Simulation summary

Within PBE+D3(BJ), Cl3I3Ti2 (space group Amm2) (uniaxially strained by +0.5% along [100]) is found to have a longest Ti–X distance (X = first-shell neighbor) of 3.084 Å and an average transverse strain of -0.080 %.
Hf3TiN2 (space group Cc) was studied in PET-OMat-S (machine-learned potential) (remark: without LO-TO splitting), where its highest optical phonon frequency at Γ equals 563 cm⁻¹.
TaNbSe5 (space group Cm) (+3% uniaxial strain along [001]) was studied in HSE06@PBE, where its calculated VBM–CBM gap equals 0.97 eV.
BaCl2F2Sr (space group Imma) (uniaxially strained by +0.5% along [010]) was studied in HSE06@PBE, where its calculated minimum direct band gap equals 7.091 eV.
Cu2NiSe3 (space group P-6m2) (at 6 gigapascals) was studied in GGA-PBE (remark: doubtful), where its net magnetization equals 0.09 Bohr magnetons per atom.
Within r2SCAN+rVV10, HfO2 (space group Pbcn) is found to have a volume of 12.0 Å^3/atom. As measured, HfO2 (P21/c) has a volume of 11.53 Å³/atom (diffraction).
Within revPBE+D3, CuO2Sn (space group P4mm) (remark: doubtful: it includes the strain energy of another functional's geometry) is found to have a formation energy of -0.70 eV per atom.
Within GGA-PBE, NiAs-type CrSb (input space group Pnma, No. 62) is found to have a density of 7.049 g/cm³, a mean nearest-neighbor separation of 2.743 Å, an a of 4.015 Å, a lattice parameter c of 5.863 Å and a minimum nearest-neighbour distance for Cr of 2.743 Å. In experiments on it, the density is 7.11 g/cm³ and a = 4.118, c = 5.471 Å (NiAs type).
C6NbTa3Ti2 (space group C2) was studied in GGA-PBEsol (remark: doubtful: it includes the strain energy of another functional's geometry), where its formation energy equals -0.79 eV per atom.
Within r2SCAN+D3(BJ), ClPSi (space group P1) (uniaxially strained by +0.8% along [001]) is found to have an a of 5.436 Å, a b of 5.425 Å, a lattice parameter c of 6.218 Å, a density of 1.984 g/cm³, a mean nearest-neighbor separation of 2.077 Å and a shortest Si nearest-neighbour distance of 2.051 Å.
Hf2W2AlC3 (space group P-3m1) was studied in SevenNet-l3i5 (machine-learned potential), where its formation energy equals -0.32 eV per atom.
Within LDA, N2SbV6 (space group P312) is found to have a density of 6.612 g/cm³, a mean nearest-neighbor separation of 2.045 Å, an a of 5.441 Å, a lattice parameter c of 4.461 Å and an average distance from the Sb site to its 6 nearest neighbors of 2.516 Å.